Computed values

crystal; symmetry; case; functional; remark; result; measured
HfO₆Sr₂Zr; Pmm2; -; GGA-PBEsol; -; atomic volume 14.0 Å3/atom; -
InBAsSb; R3m; -; GGA-PBE; -; bulk modulus B 62 GPa; -
ferroelectric LiNbO₃; -; -; PET-OMAD-S (machine-learned potential); -; atomic volume 10.5 Å3/atom; volume 10.62 Å³/atom (293 K, diffraction)
Co₂Fe₃Ti; Cmmm; -; EAM (force field); without LO-TO splitting; highest Γ-point phonon frequency 375 cm⁻¹; -
InN; F-43m; -; GFN1-xTB (tight binding); without LO-TO splitting; highest Γ-point phonon frequency 425 cm⁻¹; InN (F-43m): highest zone-centre phonon 457 cm⁻¹ (film, Raman scattering)
CaF₂I₂Sr; R-3m; -; PBE+D3; -; atomic volume 28.6 Å3/atom; -
O₈TaV₃; Pmmm; -; PET-OMat-S (machine-learned potential); without LO-TO splitting; highest Γ-point phonon frequency 832 cm⁻¹; -
BaSnTe₂; R-3m; -; MACE-MPA-0 (machine-learned potential); -; elastic stiffness c44 28.37 GPa; -
LaO₁₂Pb₃Ta₃; R3m; uniaxially strained by -1% along [0001]; PET-OMAD-S+D3(BJ) (machine-learned potential); -; atomic volume 13.0 Å3/atom; -
GaSc2N3; P-3m1; -; MACE-MPA-0+D3(BJ) (machine-learned potential); -; atomic volume 10.6 Å3/atom; -
AgPd; P3m1; (11-20) biaxial strain, ε = +1.2%; PET-OMat-S (machine-learned potential); -; "strain-induced change in total energy 2.701 meV/atom; avg. in-plane stress (+ = tension) 2.191 GPa"; -
O₆RuSnSr₂; I4/m; P = 10 GPa; GGA-PBE; -; "density of states N(E) averaged over approximately EF ± 0.2 eV 0.485 states/eV per atom; spin polarization near the Fermi level -99.81 %; largest local spin magnetic moment μ_spin 1.306 Bohr magnetons"; -
BiIn₃Ni₈; P-6m2; -; GGA-PBE; -; formation energy per atom 0.03 eV/atom; -
LiCd; P-6m2; -; PET-OMat-S (machine-learned potential); -; atomic volume 20.1 Å3/atom; -
GaGe₂SbTe₅; P3m1; -; LDA+SOC; -; density of states N(E) averaged over approximately EF ± 0.2 eV 0.332 states/eV per atom; -
rock-salt MgTe; -; -; GGA-PBE; -; "Hill shear modulus 30.88 GPa; E_VRH 75.88 GPa; polycrystalline P-wave velocity 4.306 km s⁻¹; transverse elastic wave velocity in the polycrystal 2.554 km s⁻¹; Debye characteristic temperature from elastic data 281.9 K"; -
CaCu5-type LaCo5; P6/mmm; +0.75% biaxial strain in the (0001) plane; GGA-PBE; -; "density of states N(E) averaged over approximately EF ± 0.2 eV 1.701 states/eV per atom; spin polarization near the Fermi level -81.23 %; largest local spin magnetic moment μ_spin 1.516 Bohr magnetons; strain-induced change in total energy 0.813 meV/atom; avg. in-plane stress (+ = tension) 1.070 GPa"; unstrained LaCo5 (P6/mmm): ordered moment 1.76 μB (for Co, 293 K, time-of-flight neutron powder diffraction)
CInScTi; P-6m2; -; GGA-PBEsol; -; "unit-cell edge length a 3.194 Å; unit-cell edge length c 14.63 Å; theoretical density 5.645 g/cm3; mean nearest-neighbour (NN) spacing 2.396 Å; smallest first-neighbour distance of titanium 2.110 Å; largest Ti–ligand distance in the first coordination shell 2.110 Å"; -
Li2CuBi; Fm-3m; at 16 GPa; GGA-PBEsol; -; "unit-cell edge length a 5.960 Å; theoretical density 8.988 g/cm3; mean nearest-neighbour (NN) spacing 2.581 Å; smallest first-neighbour distance of lithium 2.581 Å; largest Li–ligand distance in the first coordination shell 2.581 Å; volumetric strain -19.47 %"; -
NiAs-type CrSb; P6₃/mmc; -; GGA-PBEsol; -; "theoretical density 7.469 g/cm3; mean nearest-neighbour (NN) spacing 2.691 Å; unit-cell edge length a 3.946 Å; unit-cell edge length c 5.729 Å; ⟨dNN⟩ (Sb site, 6-fold coordination) 2.691 Å"; density 7.08 g/cm³ (hexagonal), a = 4.108, c = 5.44 Å (NiAs type, Cr-rich, alloy with 45.7 at.% Sb)
In3Ga2AlAs6; P3m1; -; PET-MAD-S 1.6 (machine-learned potential); -; elastic stiffness c44 26.45 GPa; -
Bi₄SSe; P-3m1; -; MACE-MPA-0 (machine-learned potential); doubtful: it includes the strain energy of another functional's geometry; formation energy per atom -0.18 eV/atom; -
In2Ga2AlN5; Imm2; -; MACE-MPA-0 (machine-learned potential); -; bulk modulus B 143 GPa; -
Si₆TiV₂; C222; -; PET-OMAD-S (machine-learned potential); -; "Hill shear modulus 121.6 GPa; E_VRH 291.5 GPa; Hill-averaged Poisson ratio 0.199; polycrystalline P-wave velocity 8.425 km s⁻¹; transverse elastic wave velocity in the polycrystal 5.165 km s⁻¹; Debye characteristic temperature from elastic data 724.1 K"; -